1. cubic Cs$_{2}$SrPbCl$_{6}$ (space group Fm-3m), constrained to the Cs$_{2}$SrCdCl$_{6}$ lattice: r2SCAN+D3(BJ) calculated E$_{g}$^dir 4.654 eV
2. trigonal In$_{2}$Ga$_{2}$PSb$_{3}$ (space group P3m1), +0.8% [0001] uniaxial strain: r2SCAN average lateral strain -0.167 %
3. monoclinic Ca$_{2}$CdI$_{2}$Br$_{4}$ (space group C2/m): LDA formation energy from the elements -1.9 eV/atom
4. cubic ZrMoZn$_{4}$ (space group F-43m), +1% biaxial strain parallel to (111): rMS-RPBEl atomic volume 15 Å³/atom
5. trigonal Cu$_{3}$AuInSn (space group P3m1): r2SCAN N(E) within ~0.2 eV of E$_{F}$ 0.316 states/eV per atom, directionally averaged bare plasma frequency 7.135 eV, bare in-plane plasma frequency ω$_{p}$,ab 7.382 eV, Drude ħω_p (c-axis component) 6.611 eV, bulk resistivity × MFP, directional mean 10.48 10⁻¹⁶ Ω m², ρ$_{0λ}$ within the basal plane 9.856 10⁻¹⁶ Ω m²
6. CaLiYIn (space group F-43m): HSE06 (remark: without LO-TO splitting) top zone-centre optical mode 265 cm⁻¹
7. cubic TiRu$_{3}$C (space group Pm-3m): PBEsol calculated band-gap energy 0.0 eV
8. beta-GaS (space group P63/mmc), started as P63/mmc: rev-vdW-DF2 formation energy from the elements -0.7 eV/atom [measured: formation enthalpy -1.09 eV/atom (298 K, thermochemical tables)]
9. Zr6FeIn2 (space group P-62m): SevenNet-l3i5 (machine-learned potential) atomic volume 22 Å³/atom
10. rhombohedral CoNi$_{3}$ (space group R-3m), +2.4% biaxial strain parallel to (0001): PBEsol+DMFT max. long-lived d moment (PM state) 1.125 Bohr magnetons, maximum short-time (τ = 0) d-shell moment 1.722 Bohr magnetons, m*/m$_{band}$ 2.556
11. cubic PbO (space group P2$_{1}$3), constrained to the SnO lattice: HSE06 calculated band-gap energy 2.9 eV [measured: unstrained PbO (tetragonal alpha-PbO (litharge), P4/nmm): band gap 1.8 eV (single crystal, reflectivity)]
12. orthorhombic TiRhSi (space group Pnma): r2SCAN+rVV10 N(E) within ~0.4 eV of E$_{F}$ 0.693 states/eV per atom